{"formula": "VPtS₂Se₂", "sg": "No. 6", "case": "fixed TaPtS₂Se₂ cell", "xc": "HSE06+D3(BJ)", "highest spin moment of any atom [μB]": 1.296}
{"formula": "LaCuTa₂O₇Cl", "sg": "No. 123", "xc": "HSE06", "highest spin moment of any atom [μB]": 0.771, "measured": "LaCuTa2O7Cl (phase not stated): ordered moment 0.69 μB (for Cu, neutron diffraction)"}
{"formula": "ilmenite NiTiO₃", "xc": "mBJ", "highest spin moment of any atom [μB]": 1.788, "measured": "ordered moment 2.25 μB (powder, for Ni, neutron diffraction)"}
{"formula": "Ca₂Co₂CuO₅", "sg": "No. 38", "xc": "HSE06", "remark": "doubtful: the cells may be in different spin or electronic states, so their differences needn't come from the stated change", "highest spin moment of any atom [μB]": 1.015}
{"formula": "Ba₂Al₃FeO₈", "sg": "No. 143", "xc": "GGA-PBEsol", "highest spin moment of any atom [μB]": 3.614}
{"formula": "C10H14FeN4O12", "sg": "P-1", "case": "at 4 GPa", "xc": "PBEsol+SOC", "highest spin moment of any atom [μB]": 3.668, "maximum magnitude of the site-projected orbital moment [μB]": 0.093}
{"formula": "Ag₂FeCuP₂O₈", "sg": "No. 81", "case": "+3% uniaxial strain parallel to [001]", "xc": "PBEsol+U", "highest spin moment of any atom [μB]": 3.748}
{"formula": "BaGdMn₄O₇", "sg": "No. 36", "xc": "PBE+U", "highest spin moment of any atom [μB]": 6.830}
{"formula": "CaMnAs₂", "sg": "No. 139", "case": "P = 1.5 GPa", "xc": "HSE06", "highest spin moment of any atom [μB]": 3.834}
{"formula": "MnHgBr₂", "sg": "No. 12", "xc": "r²SCAN", "highest spin moment of any atom [μB]": 4.474}
{"formula": "C₁₈H₁₉Br₂FeN₆O₃S₂", "sg": "No. 9", "xc": "HSE06", "highest spin moment of any atom [μB]": 4.020}
{"formula": "perovskite ScVO₃", "xc": "SOGGA", "highest spin moment of any atom [μB]": 1.770}
{"formula": "Cr3AgSe8", "sg": "C2/m", "case": "spins alternating (010) planes", "xc": "HSE06", "highest spin moment of any atom [μB]": 3.221}
{"formula": "Cu₂CoSnS₄", "sg": "No. 42", "xc": "LDA", "highest spin moment of any atom [μB]": 1.690}
{"formula": "NaMnO₂", "sg": "No. 2", "case": "fixed AgMnO₂ cell", "xc": "TASK", "highest spin moment of any atom [μB]": 3.786, "measured": "unstrained NaMnO2 (P-1): ordered moment 2.92 μB (for Mn, neutron powder diffraction)"}
{"formula": "C₄H₁₀Br₂CuN₁₀", "sg": "No. 2", "case": "P = 4 GPa", "xc": "LDA", "highest spin moment of any atom [μB]": 0.476}
{"formula": "VAu₂", "sg": "No. 63", "case": "biaxially strained by +3.6% in the (010) plane", "xc": "r²SCAN", "remark": "doubtful: the result may have an error that comes from the set-up or the analysis", "highest spin moment of any atom [μB]": 2.363}
{"formula": "NiTa₂O₆", "sg": "No. 65", "xc": "PBEsol+SOC", "remark": "not the ground state", "highest spin moment of any atom [μB]": 1.533, "maximum magnitude of the site-projected orbital moment [μB]": 0.168, "measured": "NiTa2O6 (P42/mnm): ordered moment 1.6 μB (for Ni, 1.5 K, neutron powder diffraction)"}
{"formula": "CrAs2Se6", "sg": "R3", "case": "+2.4% biaxial strain in the (0001) plane", "xc": "HSE06", "highest spin moment of any atom [μB]": 3.009}
{"formula": "Cs₂CuMnI₅Cl", "sg": "No. 42", "case": "two-up, one-down spin sequence", "xc": "GGA-PBEsol", "highest spin moment of any atom [μB]": 3.555, "energy relative to the solution from a ferromagnetic initial guess [meV per Mn atom]": 2.972}
{"formula": "Mn₂O₃", "sg": "No. 148", "case": "biaxially strained by -1% in the (0001) plane", "xc": "LDA", "highest spin moment of any atom [μB]": 4.904, "measured": "unstrained Mn2O3 (Pbca): ordered moment 3.5 μB (for Mn, 2 K, neutron powder diffraction)"}
{"formula": "hexagonal CsVCl3", "sg": "P63/mmc", "xc": "LDA", "highest spin moment of any atom [μB]": 2.175, "measured": "ordered moment 1.97 μB (CsNiCl3 type, for V)"}
{"formula": "KOsF₆", "sg": "No. 148", "xc": "SOGGA", "highest spin moment of any atom [μB]": 2.159, "median of the optical transition energies [eV]": 9.061}
{"formula": "Li₃NpO₄", "sg": "No. 69", "xc": "PBEsol+SOC", "highest spin moment of any atom [μB]": 1.803, "maximum magnitude of the site-projected orbital moment [μB]": 1.488}
{"formula": "MnAl₂TiO₆", "sg": "No. 146", "xc": "GGA-PBEsol", "remark": "not the ground state", "highest spin moment of any atom [μB]": 4.030}
{"formula": "V2MoSe6", "sg": "P-6m2", "xc": "LDA", "highest spin moment of any atom [μB]": 0.654}
{"formula": "CoRuF6", "sg": "P312", "xc": "GGA-PBEsol", "highest spin moment of any atom [μB]": 2.706}
{"formula": "double perovskite La₂NiPtO₆", "case": "ferromagnetically ordered", "xc": "HSE06", "highest spin moment of any atom [μB]": 1.694}
{"formula": "CoPd₃", "sg": "No. 129", "xc": "HISS", "remark": "doubtful", "highest spin moment of any atom [μB]": 2.042, "measured": "CoPd3 (alloy, Fm-3m): ordered moment 2 μB (for Co, neutron diffuse scattering)"}
{"formula": "CuAlF₆", "sg": "No. 147", "case": "biaxially strained by -1.6% in the (0001) plane", "xc": "HSE06", "remark": "doubtful", "highest spin moment of any atom [μB]": 1.233}
{"formula": "CoMnVS₄", "sg": "No. 8", "case": "two-up, one-down spin sequence", "xc": "LDA", "highest spin moment of any atom [μB]": 0.000}
{"formula": "K₂NiCl₅", "sg": "No. 107", "case": "fixed Rb₂NiCl₅ cell", "xc": "r²SCAN+SOC", "highest spin moment of any atom [μB]": 0.843, "maximum magnitude of the site-projected orbital moment [μB]": 0.020}